Computed values

| formula | space group | case | theory | remark | calculated energy band gap [eV] | expt. |
|---|---|---|---|---|---|---|
| Al3InAs4 | P-43m | - | MS2 | - | 1.81 | - |
| IrBi3 | Im-3 | - | HSEsol | - | 0.00 | - |
| TaTe2 | R-3m | - | vdW-DF2 | - | 0.00 | TaTe2 (C2/m): band gap 0 eV (metallic, no gap) |
| Si2N2O | Cmc21 | +1% axial strain in the [100] direction | HSE06@PBE | - | 6.31 | - |
| tetragonal Mn2Sb | P4/nmm | - | PW91 | not the ground state | 0.00 | - |
| Ta2Si | I4/mcm | biaxially strained by +0.5% in the (001) plane | DFT (PBEsol) | - | 0.00 | unstrained Ta2Si (I4/mcm): band gap 0 eV (metallic, no gap) |
| spinel ZnIn2O4 | Fd-3m | +0.5% biaxial strain in the (001) plane | HSE06@PBE | - | 2.60 | - |
| ScInN2 | P4/mmm | +1% uniaxial deformation along [001], cell otherwise fixed | HSEsol | - | 1.71 | - |